{"compound": "C6H14N4O4S2", "space_group": "P-1", "experimental value": "volume = 10.37 Å³/atom (100 K, diffraction)", "method": "r2SCAN+D4", "volume [Å³/atom]": 10}
{"compound": "Cd3Zn2S5", "space_group": "I-4m2", "method": "PET-OMAD-S (machine-learned potential)", "bulk modulus [GPa]": 66}